1. 3R-WS2 (space group R3m), +1.2% uniaxial strain along [1-100]: r2SCAN+D3(BJ) (remark: doubtful: the differences between the cells may be largely numerical noise or rounding) κ_L,c(300 K) 3.296 W/(m·K) [experiment: unstrained WS2 (P63/mmc): thermal conductivity 2.9 W/(m K) (along c, 295 K, frequency-domain thermoreflectance)]